DFT results

HfTiN₂ (hafnium titanium nitride) in P4/mmm, #123, P = 10 GPa | PET-OMAD-S (machine-learned potential) | average volume per atom: 10 Å3/atom
antimony (Sb) in Pm3̄m, #221 | vdW-DF-cx | average volume per atom: 30 Å3/atom [experiment: volume 31.55 Å³/atom (diffraction)]
Al3As2Sb in Imm2 | r²SCAN | me*: 0.34 m_0
arsenic triselenide (As₂Se₃) in C2/m, #12, +1.5% (100) biaxial strain | LDA | total energy per atom referenced to zero strain: 3.372 meV atom⁻¹ | half-trace of the in-plane stress tensor (compression negative): 1.588 GPa